1. monoclinic Al4GaAs5 in Cm, no. 8: PET-MAD-S 1.6 (machine-learned potential) volume 22.9 Å³ per atom
2. Cd3HgTe4 in P3m1: Stillinger-Weber (force field) volume 33.9 Å³ per atom
3. trigonal W2SSe3 in P3m1, no. 156: optB88-vdW volume 20.7 Å³ per atom
4. TaWIr10 in C2/m: SevenNet-0 (machine-learned potential) volume 14.9 Å³ per atom
5. pyrochlore scandium disilicate in Fd-3m, no. 227: r2SCAN volume 9.1 Å³ per atom [expt.: Sc2Si2O7 (C2/m): volume = 11.47 Å³/atom (diffraction)]
6. Ca2BiBr in R-3m: MS0 volume 33.5 Å³ per atom
7. CsVOBr2Cl2 in C2: mBEEF volume 32.2 Å³ per atom
8. trigonal MoTiS3Te in P3m1, no. 156, under 4 GPa: rVV10 volume 19.4 Å³ per atom
9. orthorhombic CaCs2Te2 in Ibam, no. 72: LDA volume 45.4 Å³ per atom
10. tetragonal AuCuLa10 in I4/mmm, no. 139: r2SCAN volume 32.9 Å³ per atom
11. AgGaP2Se5S in P1: r2SCAN+D3(BJ)-ATM+SOC volume 23.4 Å³ per atom
12. cubic indium niobate (InNbO4) in F-43m, no. 216: r2SCAN+D3(BJ)-ATM volume 29.3 Å³ per atom [expt.: InNbO4 (P2/c): volume = 11.96 Å³/atom (diffraction)]
13. blue gold (In2Au): AM05 volume 23.7 Å³ per atom [expt.: volume = 22.91 Å³/atom (diffraction)]
14. trigonal ScRbGeCl6 in P312, no. 149, biaxially strained by -0.75% in the (10-10) plane: GAM volume 31.7 Å³ per atom
15. rhombohedral Cu2RhBa2 in R-3m, no. 166: r2SCAN volume 30.9 Å³ per atom
16. monoclinic Zr4CO in P2/m, no. 10: MS0 volume 16.6 Å³ per atom
17. tetragonal GaAlTa4 in I422, no. 97: PBEsol volume 16.6 Å³ per atom
18. Y2Ni4Si2AsP in Amm2: PET-OMat-S (machine-learned potential) volume 15.0 Å³ per atom
19. double perovskite NbScBa2O6, under 4 GPa: PBEsol volume 13.4 Å³ per atom
20. trigonal VTa4CN4 in P3m1, no. 156: PBEsol volume 10.3 Å³ per atom
21. cubic Ga2Ir in Fm-3m, no. 225: PBEsol volume 16.8 Å³ per atom [expt.: Ga2Ir (Cmcm): volume = 15.32 Å³/atom (diffraction)]
22. tetragonal InRb2Br5 in P4/mmm, no. 123: r2SCAN volume 39.3 Å³ per atom
23. tetragonal In2S2Se in I41md, no. 109: PET-OMAD-S (machine-learned potential) volume 30.5 Å³ per atom
24. rhombohedral tungsten disulfide, -2.4% uniaxial deformation along [1-100]: rVV10 volume 18.3 Å³ per atom [expt.: unstrained WS2 (R3m): volume = 17.74 Å³/atom (diffraction)]
25. delafossite CuLaO2: PBEsol volume 17.7 Å³ per atom [expt.: volume = 18.10 Å³/atom (diffraction)]
26. tetragonal AgSrPO4 in I-4, no. 82: r2SCAN+D3(BJ) volume 17.3 Å³ per atom
27. tetragonal bismuth oxyselenide (Bi2O2Se) in I4/mmm, no. 139: PBEsol volume 18.2 Å³ per atom [expt.: volume = 18.49 Å³/atom (diffraction)]
28. orthorhombic ZnCaSrAs2 in Cmc21, no. 36: PET-OMat-S (machine-learned potential) volume 25.7 Å³ per atom
29. 1T-PtS2 in P-3m1, at 4.5 GPa: LDA volume 15.7 Å³ per atom [expt.: PtS2 (P-3m1) at ambient pressure: volume = 18.26 Å³/atom (diffraction)]
30. tetragonal InScY2N4 in P4/mmm, no. 123, biaxially strained by -0.5% in the (001) plane: PBEsol volume 13.1 Å³ per atom
31. orthorhombic IrRu5Nb2 in Amm2, no. 38: HSE06 volume 14.3 Å³ per atom
32. tetragonal In4CsI5 in I4/m, no. 87: r2SCAN+rVV10 volume 44.0 Å³ per atom